Calculated properties

- ZrO2 (P42/nmc): DFT (r2SCAN) (remark: without LO-TO splitting) highest-frequency Γ mode without LO–TO splitting 648 cm^-1; vs lab value: highest zone-centre phonon = 648 cm⁻¹ (tetragonal, powder, Raman spectroscopy)
- AgCo (P-6m2), -1% isotropic strain within the (11-20) plane: MACE-MPA-0 (machine-learned potential) volume per atom 15 Å^3/atom
- rhombohedral aluminum carbide (R-3m), +3.6% isotropic strain within the (11-20) plane: DFT-PBEsol volume per atom 12 Å^3/atom; vs lab value: unstrained Al4C3 (R-3m): volume = 11.42 Å³/atom (diffraction)
- V3AgZn8 (P4/mmm): DFT (r2SCAN) net magnetic moment μ 0.4 μ_B/atom
- AlBNSb (Cm): rev-vdW-DF2 volume per atom 16 Å^3/atom
- ZnMg5Te6 (P31m): HSE06@PBE calculated minimum direct band gap 2.968 eV
- AgTi3 (Pm-3m): DFT-PBE density of states at the Fermi energy 2.330 states/eV per atom, mean carrier speed at the Fermi energy 1.433 10⁵ m/s, modulus of rigidity (Hill average) 28.38 GPa, Young's modulus E in the Hill approximation 78.69 GPa, stiffness matrix element C11 146.6 GPa, stiffness matrix element C12 99.61 GPa
- MoWS2Se2, 2D sheet: PW91 CBM depth below vacuum 4.0 eV
- Pb6SnS7 (R-3m): DFT-PBE calculated minimum direct band gap 0.327 eV
- wurtzite SiGe (P63mc): MS2 (remark: doubtful: it includes the strain energy of another functional's geometry) E_form 0.1 eV atom⁻¹
- Lu4Sb3P (Pm-3m): DFT-PBE (remark: doubtful) modulus of rigidity (Hill average) 40.58 GPa, Young's modulus E in the Hill approximation 101.2 GPa, stiffness matrix element C11 162.0 GPa, stiffness matrix element C12 19.23 GPa, stiffness matrix element C44 27.28 GPa, νH 0.247
- CrOCl (chromium(III) oxychloride), 2D sheet, biaxially strained in plane by +1.6%: revPBE CBM depth below vacuum 4.8 eV
- InScN2 (Pmn21), +2.4% [001] uniaxial strain: DFT (r2SCAN) volume per atom 15 Å^3/atom
- SnZrSe4, 2D sheet: DFT-PBEsol WF 5.8 eV
- ZnCdMg2O4 (Pm): DFT-PBEsol polycrystalline shear wave velocity 2.749 km s⁻¹, Debye temperature derived from elastic moduli 393.4 K
- ZnSiN2 (zinc silicon nitride) (R3m), +3% isotropic strain within the (10-10) plane: DFT-PBEsol calculated minimum direct band gap 0.434 eV
- In2TeS (Fmmm), +1% biaxial strain in the (001) plane, other dimensions held: DFT (r2SCAN) mean nearest-neighbour (NN) spacing 2.842 angstrom, minimum first-shell coordination distance d_min of Te 2.828 angstrom, longest Te bond length in the first coordination shell 2.828 angstrom
- Ru3SmSi2 (P6/mmm): DFT-PBEsol volume per atom 16 Å^3/atom
- ReNCl4 (rhenium nitride tetrachloride) (I4), +0.8% [001] uniaxial strain: HSE06@PBE calculated band gap 2.1 eV
- ilmenite-type silver bismuthate, -1.6% isotropic strain within the (0001) plane: DFT-PBEsol (0001) out-of-plane strain 2.778 %
- CdAgPO4 (Cmcm), -1.5% biaxial strain in the (001) plane: HSE06@PBE calculated band gap 2.8 eV
- Ga4PtRhLi2 (R-3m), +1% isotropic strain within the (0001) plane: DFT-PBE volume per atom 15 Å^3/atom
- MgCoNi2C (P4/mmm), +4.5% shear strain between [100] and [001]: DFT-PBE (remark: doubtful: it includes the strain energy of another functional's geometry) energy relative to the unstrained structure 5.875 meV atom⁻¹
- NbTaN2 (P-6m2): DFT-PBE E_form -1.1 eV atom⁻¹